Computed values

| formula | space group | case | theory | remark | result | expt. |
|---|---|---|---|---|---|---|
| Cr5O12 | R-3, No. 148 | - | r2SCAN+U | - | crystallographic density Dx 3.02 g/cm³; ΔE vs. competing phases -7 meV/atom | - |
| CuGeSiBAs4 | I-4, No. 82 | - | HSE06 | - | theoretical min. direct gap 0.55 eV | - |
| yttrium oxyorthogermanate | Pnma, No. 62 | temperature: 300 | Boltzmann equation in PET-MAD, on a structure that the potential relaxed and DFT didn't | - | MLIP-BTE ⟨κ_lat⟩ at 300 K 7.51 W m-1 K-1; κph at 300 K along the most thermally conductive direction, from the BTE using a machine learning potential (MLP) 10.69 W m-1 K-1; lattice thermal conductivity along the least conductive direction at 300 K (BTE, machine-learned potential) 5.73 W m-1 K-1; κL anisotropy (max/min) at 300 K from the phonon BTE with an ML potential 1.87; orientation-averaged phonon thermal conductivity at 300 K excluding phonon-isotope scattering (BTE with MLIP force constants) 7.53 W m-1 K-1; average fractional linewidth Γ/ω at T = 300 K from the phonon BTE with an ML potential 2.09 % | - |
| ThIrSb | P63mc | - | Boltzmann equation in r2SCAN | - | relative coherence contribution to the lattice thermal conductivity at 300 K (BTE, r2SCAN) 10.80 %; ⟨Γ/ω⟩ (phonon BTE, r2SCAN, 300 K) 4.49 % | - |
| MnSi3P5 | P1 | - | r2SCAN | - | shear elastic modulus 101 GPa; E 238 GPa | - |
| ScNi2Cu2Zn | Cmmm | - | PBEsol | - | bulk modulus B0 147 GPa | - |
| LiGaTi2O6 | C2/m, No. 12 | - | DD-r2SCANH with spin-orbit coupling | - | theoretical band gap Eg 5.3 eV | - |
| Rb6NaYZr2As6 | Ibam, No. 72 | - | an independent-particle absorption spectrum (r2SCAN, shifted to HSE06's gap) | by direct transitions alone, 0.31 eV above the indirect gap | absorption onset (α = 1 μm⁻¹) 1.76 eV | - |
| Tl2Ca2O5 | Cmc2_1, No. 36 | - | HSE06 | - | theoretical band gap Eg 2.1 eV | - |
| Sb5Se8 | F-43m, No. 216 | - | r2SCAN+rVV10 | - | theoretical band gap Eg 0.0 eV | - |
| NaScTi2O6 | R3, No. 146 | - | PBE0 | without LO-TO splitting | maximum zone-center phonon frequency (no LO-TO splitting) 786 cm⁻¹ | - |
| lead titanate | R3m, No. 160 | - | r2SCANh | - | average volume per atom 12 Å3/atom | PbTiO3 (P4mm): volume = 12.66 Å³/atom (90 K, diffraction) |